Compound; Space group; Case; Functional; Remark; Result; lab value
tetragonal bismuthyl bromide; -; +2.4% biaxial strain parallel to (001), zero out-of-plane strain; PBE+D3(BJ); -; "lowest optical phonon at the zone centre (negative if imaginary) 38.02 cm⁻¹; mean electronic relative permittivity 6.670; long-wavelength refractive index (mean over directions) 2.583; birefringence (extraordinary less ordinary index) -0.435"; BiOBr (layered BiOBr, P4/nmm): refractive index = 2.2 (nanostructure, at 1550 nm, in the basal plane, spectral ellipsometry)
orthorhombic Al3BSb2As2; Pmm2, #25; -; MACE-MPA-0 (machine-learned potential); without LO-TO splitting; highest zone-center phonon 418 cm-1; -
rock-salt mercuric sulfide; Fm-3m, #225; P = 8 GPa; r2SCAN; -; "density of states within about 0.2 eV of the Fermi level 0.407 states/eV per atom; mean Fermi velocity 5.764 10⁵ m/s"; -
orthorhombic TiTa2NbC4; Cmmm, #65; ε_biax = +0.8% in the (001) plane; r2SCAN; -; density of states within about 0.2 eV of the Fermi level 0.306 states/eV per atom; -
MgCrF5; C2/c; -; r2SCAN; -; magnetic moment 0.43 μB/atom; -
trigonal CdGe2Br6; P-3m1, #164; -; rev-vdW-DF2; -; "density 4.624 g/cm³; mean distance to the nearest neighbour 2.822 Å; lattice constant a 4.011 Å; lattice constant c 19.00 Å; mean distance from the Br site to its 3 nearest neighbours 2.822 Å"; -
orthorhombic In2GaN3; Cmc2_1, #36; -; PET-OMat-S+D3(BJ) (machine-learned potential); -; formation energy -0.23 eV/atom; -
rhombohedral ordered In0.6Ga0.4P0.6As0.4; R3m, #160; P = 1 GPa; PBEsol; -; lowest optical phonon at the zone centre (negative if imaginary) 36.04 cm⁻¹; -
wurtzite MgO; P63mc; -; PBE; -; formation energy -2.66 eV/atom; MgO (Fm-3m): formation enthalpy = -603 kJ/mol (from combustion enthalpy of the element)
PdAl; R-3m; -; SevenNet-0 (machine-learned potential); -; volume 15.3 Å³/atom; -
hexagonal ordered InGa0.5Al0.5O3; P-6m2, #187; ε_biax = -2.25% in the (0001) plane; PBE; doubtful; hole mass (harmonic mean over directions) 2.304 m_e; -
orthorhombic FeNiB2; Amm2, #38; under uniaxial strain of -2.4% in the [010] direction; LDA; -; "lattice constant a 3.035 Å; lattice constant b 2.739 Å; lattice constant c 7.224 Å; density 7.530 g/cm³; mean distance to the nearest neighbour 1.948 Å; shortest distance from B to its first shell of neighbours 1.846 Å"; -
θ-aluminium oxide; C2/m, #12; under uniaxial strain of +1.6% in the [010] direction; PET-OMat-S (machine-learned potential); -; volume 9.7 Å³/atom; unstrained Al2O3 (C2/m): volume = 9.37 Å³/atom (diffraction)
orthorhombic Pb2HfSnO6; Pmm2, #25; -; MACE-MPA-0 (machine-learned potential); -; volume 14.5 Å³/atom; -
trigonal ordered CuAl0.5Ga0.5O2; P-31m, #162; -; PBE+D3; doubtful: it includes the strain energy of another functional's geometry; energy relative to the P-3m1 order -4.282 meV/atom; -
alpha-LiH2N; I-4; at 2 GPa; PBEsol; -; change in volume -5.980 %; -